compound, symmetry, system, experiment, theory, remark, V/N [Å³ per atom]
chalcopyrite MgGeP2, -, under 4.5 GPa pressure, -, HSE06, -, 20.8
TiV2W, "Immm, no. 71", under biaxial strain of -1% in the (100) plane, -, HSE06, -, 14.5
VMoPd8, "P4/m, no. 83", -, -, HSEsol, -, 14.1
CaCu2O3, Pmmn, -3% uniaxial strain along [100], -, SG4, -, 12.0
Cr2PdTe6, "P-31m, no. 162", under 4 GPa pressure, -, PBEsol, -, 22.7
Sr4OSe3, "P4/mmm, no. 123", -, -, SevenNet-0 (machine-learned potential), -, 28.3
LaTlSeTe, "P-6m2, no. 187", -, -, PET-MAD-S 1.6 (machine-learned potential), -, 35.5
Ba3Ti2O7, "Imm2, no. 44", under biaxial strain of -1% in the (010) plane, -, SG4, -, 13.8
Ag2CaSiS4, "Pmn2_1, no. 31", under biaxial strain of +1.5% in the (001) plane, -, r2SCAN, -, 23.4
TaAg8, I4/mmm, at 8 GPa, -, EAM (force field), -, 16.5
BaZrN2, R-3m, -, -, PBEsol, -, 15.6
Ni6ZnPb, "P-6m2, no. 187", -, -, PET-OMat-S (machine-learned potential), -, 12.6
ZrNiGe2, "P4/nmm, no. 129", -, -, r2SCAN, -, 16.2
VPSe, "Immm, no. 71", under biaxial strain of +0.75% in the (001) plane, -, PBEsol, -, 15.0
C10H20MgO12, P-1, -, "volume 8.84 Å³/atom (296 K, diffraction)", rVV10, -, 8.5
Co3PdGe4, "C2/m, no. 12", -, -, r2SCAN, -, 13.7
FePt3Pd3, "Cm, no. 8", -, -, PET-OMat-S (machine-learned potential), -, 14.7
FeCuGa2, "P4/mmm, no. 123", -, -, r2SCAN, doubtful: it relaxed to a cell whose proportions differ from the given one's by over 8%, 13.1
BaSrZn6In, "P3m1, no. 156", -, -, PET-OMat-S (machine-learned potential), -, 23.0
Sn2S, P63/mmc, -, -, LDA, -, 23.5
LiAgC2, "P-6m2, no. 187", under biaxial strain of -1.5% in the (0001) plane, -, r2SCAN, -, 15.8
BaCa2ZnSi2O8, "P-3m1, no. 164", -, -, PBEsol, -, 12.4
Sc2TeSe, "P1, no. 1", -, -, PBEsol, -, 22.1
Ag6SbNbS8, "P-4m2, no. 115", -, -, MACE-MPA-0 (machine-learned potential), -, 32.0